Q: What does PET-OMat-S (machine-learned potential) give for NbCo$_2$ [I4$_1$/amd, tetragonal]?
A: The formation energy is -0.1 eV per atom.
Experiment gives NbCo2 (Fd-3m) a formation enthalpy of -13.7 kcal/mol (298 K).

Q: What does LDA give for Ru$_2$IrO$_6$ [P$\bar{3}$m1, trigonal]?
A: The volume is 9 Å³ per atom.

Task: estimate the MS-PBEl result for TaMoN$_2$ [Pmm2, orthorhombic].
Answer: density of states within about 0.2 eV of the Fermi level 0.376 states/eV per atom and mean Fermi velocity 4.652 10⁵ m/s

Q: What does SevenNet-0 (machine-learned potential) give for AuIn$_4$P$_2$ [C2/m, monoclinic]?
A: The shear modulus (Hill average) is 14.53 GPa, the Young's modulus (Hill average) is 39.73 GPa, the Poisson's ratio (Hill average) is 0.367, the longitudinal speed of sound in a polycrystal is 3.158 km/s, the transverse speed of sound in a polycrystal is 1.446 km/s and the elastic Debye temperature is 167.0 K.

Q: What does PBEsol give for FeNi [R$\bar{3}$m, rhombohedral]?
A: The density of states within about 0.2 eV of the Fermi level is 0.918 states/eV per atom, the mean Fermi velocity is 3.448 10⁵ m/s, the spin polarisation near the Fermi level is -44.26 %, the largest spin moment on one atom is 2.379 μB, the magnetocrystalline anisotropy (positive for an easy axis) is 0.119 meV/atom and the magnetocrystalline anisotropy per volume (positive for an easy axis) is 1.782 MJ/m³.
Experimentally, FeNi (L1_0, P4/mmm) has a magnetic anisotropy constant of 1.3 MJ/m³ (uniaxial Ku, partially ordered, order parameter 0.4). Experimentally, FeNi (alloy, Fm-3m) has an ordered moment of 2.6 μB (for Fe, neutron diffuse scattering).

Q: What does HSE06+D3(BJ) give for AsSb [P6$_3$/mmc, hexagonal] (remark: doubtful: it includes the strain energy of another functional's geometry)?
A: The formation energy is 0.2 eV per atom.

Task: estimate the MACE-MPA-0 (machine-learned potential) result for AgSn$_2$Sb$_3$ [Cm, monoclinic] (remark: without LO-TO splitting).
Answer: highest zone-center phonon frequency 171 cm⁻¹

Task: estimate the HSE06 result for FeRh2Ga3 [P4/mmm].
Answer: formation energy -0.5 eV per atom

Task: estimate the HLE16 result for C$_5$H$_8$BrIN$_2$OS [P$\bar{1}$, triclinic].
Answer: theoretical band gap 2.5 eV

Q: What does r2SCAN give for Zr$_3$Au$_2$In [P4/mmm, tetragonal] (+2% uniaxial strain along [001], other dimensions held) (remark: doubtful)?
A: The energy relative to the unstrained cell is 4.797 meV/atom.

Q: What does PBEsol give for CsCuBr$_2$I [I4/mmm, tetragonal]?
A: The formation energy is -1.0 eV per atom.

Task: estimate the MS-B86bl result for Ti$_6$Al$_2$O [Fm$\bar{3}$m, cubic].
Answer: volume 15 Å³ per atom

Q: What does BEEF-vdW give for Mn4Pt2LiCu [C222]?
A: The net magnetic moment is 0.0 μB per atom.

Task: estimate the vdW-DF2 result for Gd$_2$CN$_2$O$_2$ [P$\bar{3}$m1, trigonal].
Answer: largest spin moment on one atom 6.753 μB

Q: What does rigid-ion Morse (force field) give for ferroelectric orthorhombic ZrO$_2$ (+4.5% shear strain between [010] and [100])?
A: The energy relative to the unstrained cell is 12.01 meV/atom and the shear stress is 7.423 GPa.

Q: What does PBEsol give for ZnGeSb$_2$ [R3m, rhombohedral]?
A: The volume is 28 Å³ per atom.

Q: What does SevenNet-0 (machine-learned potential) give for W$_2$Co$_2$Ni$_3$ [Cmmm, orthorhombic]?
A: The formation energy is 0.0 eV per atom.

Task: estimate the PET-MAD-S 1.6 (machine-learned potential) result for PbSnTe2 [P4/mmm] (-0.75% biaxial strain in the (001) plane).
Answer: volume 33 Å³ per atom

Q: What does HSE06 give for Ni$_3$AgSn$_2$Sb [Cm, monoclinic] (remark: without LO-TO splitting)?
A: The highest zone-center phonon frequency is 257 cm⁻¹.

Task: estimate the LDA result for Pb2ZrTiO6 [Fm-3m].
Answer: volume 13 Å³ per atom

Task: estimate the PET-OMat-S (machine-learned potential) result for Cr$_4$Al [I4/m, tetragonal] (remark: without LO-TO splitting).
Answer: highest zone-center phonon frequency 387 cm⁻¹

Q: What does rigid-ion Morse (force field) give for tetragonal CaTiO$_3$ [I4/mcm, tetragonal] (-2.25% uniaxial strain along [001])?
A: The energy relative to the unstrained cell is 4.293 meV/atom and the uniaxial stress, positive in tension is -5.546 GPa.

Q: What does PBEsol give for WMn$_2$Ge [P4/mmm, tetragonal] (remark: doubtful: two programs disagree under PBEsol)?
A: The refractive index at 589 nm is 4.104 and the extinction coefficient at 589 nm is 4.284.

Q: What does r2SCAN give for ordered Sn$_{0.5}$Ge$_{0.5}$Pb$_2$ [P$\bar{3}$m1, trigonal] (at 2 GPa)?
A: The lattice constant a is 4.588 Å, the lattice constant c is 23.34 Å, the density is 7.964 g/cm³, the mean distance to the nearest neighbour is 2.814 Å, the shortest distance from Pb to its first shell of neighbours is 2.714 Å and the longest distance from Pb to its first shell of neighbours is 2.924 Å.

Q: What does CHGNet 0.3.0 (machine-learned potential) give for TiGeSe [P4/nmm] (+1% uniaxial strain along [100])?
A: The volume is 17 Å³ per atom.

Task: estimate the PBEsol result for TaAl6 [C2/m].
Answer: volume 16 Å³ per atom

Q: What does SOGGA give for Pt$_3$Co$_4$Ni [Pm, monoclinic] (remark: doubtful: it includes the strain energy of another functional's geometry)?
A: The formation energy is 0.0 eV per atom.

Task: estimate the PBEsol result for Sn$_3$Ge$_2$SiN$_8$ [R3m, rhombohedral].
Answer: volume 11 Å³ per atom

Task: estimate the r2SCAN result for RbLiPtF$_6$ [P$\bar{3}$1m, trigonal].
Answer: theoretical band gap 0.0 eV

Q: What does r2SCAN give for RhAsS [Pmn2$_1$, orthorhombic] (on the lattice of CoAsS)?
A: The median energy of the optical transitions is 3.952 eV.

Q: What does PET-OMat-S (machine-learned potential) give for TiNi$_3$Au$_2$ [Cmmm, orthorhombic]?
A: The shear modulus (Hill average) is 68.27 GPa, the Young's modulus (Hill average) is 180.7 GPa, the Poisson's ratio (Hill average) is 0.323, the longitudinal speed of sound in a polycrystal is 4.583 km/s, the transverse speed of sound in a polycrystal is 2.342 km/s and the elastic Debye temperature is 326.1 K.

Task: estimate the HSE06 result for MnPd$_2$Sn [Fm$\bar{3}$m, cubic].
Answer: net magnetic moment 1.1 μB per atom
Experiment gives MnPd2Sn (Fm-3m) a saturation moment per atom of 1.06 μB (L21, spontaneous magnetisation at 4.2 or 5 K).